First-principles data

With vdW-DF-cx, we obtain for B-Ta2O5 (C2/c) (at 2 GPa) a conduction-band effective mass of 1.49 mₑ.
Calculations on Cs2AgAsI6 (Fm-3m) (at 2 GPa) with DFT-PBE yield a lattice parameter a of 11.53 Å, a volumetric mass density of 5.239 g/cc, an average nearest-neighbor distance ⟨dNN⟩ of 3.101 Å and a mean distance between the cesium site and the 12 closest atoms of 4.078 Å.
With PET-MAD-S 1.6 (machine-learned potential), we obtain for PbZnF₄ (Cmc2₁) a formation energy from the elements of -2.61 eV/atom.
With PET-OMat-S (machine-learned potential), we obtain for Sc₃InAlN₅ (R3m) (+2% [11̄00] uniaxial strain) a strain energy per atom of 3.974 meV atom⁻¹ and a uniaxial stress (+ tensile, − compressive) of 5.569 GPa.
Calculations on a 2D slab of WReSe₃Te with DFT (r2SCAN) yield a theoretical band gap Eg of 0.00 eV.
In the lab, CuInSe2 (chalcopyrite, I-42d) shows a bulk modulus of 48 GPa. Calculations on CuInSe2 (C2/m) with PET-MAD-S 1.6 (machine-learned potential) (remark: doubtful) yield a bulk modulus of 81 GPa.
When unstrained TiO2 (P42/mnm) is measured, the volume is 10.39 Å³/atom (diffraction). With GFN1-xTB (tight binding), we obtain for rutile (titanium dioxide) (+1% equibiaxial strain in (001)) a mean atomic volume of 9.4 Å³ per atom.
With hybrid DFT (HSE06), we obtain for Y3Sc2GaN6 (P3m1) a theoretical band gap Eg of 1.33 eV.
With DFT-PBEsol, we obtain for Cd₅HgS₃Se₃ (Cm) (+1% equibiaxial strain in (001)) a conduction-band effective mass of 0.05 mₑ.
Calculations on Hf₂ZrTiN₄ (P2/m) with PET-OMAD-S (machine-learned potential) yield a Hill-averaged shear modulus GH of 146.6 GPa, a Young's modulus (Voigt–Reuss–Hill average) of 364.6 GPa, a polycrystalline Poisson's ratio ν (Hill average) of 0.244, an aggregate compressional wave velocity VP of 6.447 km s⁻¹, a transverse wave speed cT in a polycrystalline solid of 3.754 km s⁻¹ and a Debye temperature from elastic wave velocities of 557.2 K.
With DFT-PBEsol, we obtain for InAsNi2O6 (R3) (remark: doubtful: the gap is so narrow that the bands may be inverted) a conduction-band effective mass of 0.28 mₑ.
Calculations on Hf3GeO8 (P2/m) (at 3 GPa) with WC yield a conduction-band effective mass of 0.53 mₑ.
With rigid-ion Morse (force field), we obtain for SnGe₂O₆ (C2/c) ((001)-plane biaxial strain: +1%, cell clamped out of plane) a strain energy per atom of 2.149 meV atom⁻¹ and a ⟨σ∥⟩ (tension positive) of 2.450 GPa.
Experiment gives unstrained ZnO (P63mc) a volume of 11.90 Å³/atom (293 K, diffraction). Calculations on zincite (zinc oxide) (-0.75% equibiaxial strain in (0001)) with PW91 yield a mean atomic volume of 12.1 Å³ per atom.
With PET-OMat-S (machine-learned potential), we obtain for AgSb3 (Pm-3m) a mean atomic volume of 25.6 Å³ per atom.
In experiments on unstrained Pt3Fe (Pm-3m), the volume is 14.42 Å³/atom (diffraction). With MEAM (force field), we obtain for Pt₃Fe (Cmmm) (+1.5% equibiaxial strain in (001)) a mean atomic volume of 14.5 Å³ per atom.
Calculations on Sc₄InN₅ (R3̄m) with LDA (VWN) yield a hole effective mass (harmonic mean over directions) of 0.386 mₑ.
Calculations on a 2D slab of HfSeTe (+3% in-plane biaxial strain) with DFT-PBEsol (remark: without LO-TO splitting) yield a highest-frequency Γ mode without LO–TO splitting of 197 cm⁻¹.
Calculations on barium iron tantalate (P4/mmm) with WC (remark: not the ground state) yield a density of states within about 0.2 eV of the Fermi energy of 0.239 states/eV per atom, a spin polarization around the Fermi energy of -55.29 % and a highest spin magnetic moment among all atomic sites of 3.463 Bohr magnetons.
Calculations on Ga₅P₂Bi₃ (Imm2) (-1.5% equibiaxial strain in (100)) with DFT (LDA) (remark: doubtful: the k-mesh, or the interpolation on it, may be too coarse) yield a density of states within about 0.2 eV of the Fermi energy of 0.074 states/eV per atom.
Calculations on Pb₄SSe₃ (Pmm2) with DFT (LDA) (remark: doubtful) yield a mean atomic volume of 27.0 Å³ per atom.
With PET-MAD-S 1.6 (machine-learned potential), we obtain for Sr2CaCl6 (I4/mmm) a formation energy from the elements of -2.60 eV/atom.
Calculations on Zn₂NCl (P3m1) with vdW-DF-cx yield a second-order elastic constant C11 of 150.7 GPa, a second-order elastic constant C12 of 73.86 GPa, a second-order elastic constant C13 of 11.54 GPa, a second-order elastic constant C33 of 60.73 GPa and a second-order elastic constant C44 of -5.85 GPa.
Measurements on Pt (Fm-3m) find a shear modulus of 64 GPa (approximate, depends on sample preparation), a Young's modulus of 168 GPa (293 K), a C11 of 348.7 GPa (single crystal, 300 K, inelastic X-ray scattering), a C12 of 250.7 GPa (cubic, single crystal) and a C44 of 76.5 GPa (single crystal, 300 K). With SevenNet-l3i5 (machine-learned potential), we obtain for face-centered cubic platinum a Hill-averaged shear modulus GH of 56.76 GPa, a Young's modulus (Voigt–Reuss–Hill average) of 158.2 GPa, a second-order elastic constant C11 of 295.2 GPa, a second-order elastic constant C12 of 224.1 GPa and a second-order elastic constant C44 of 77.66 GPa.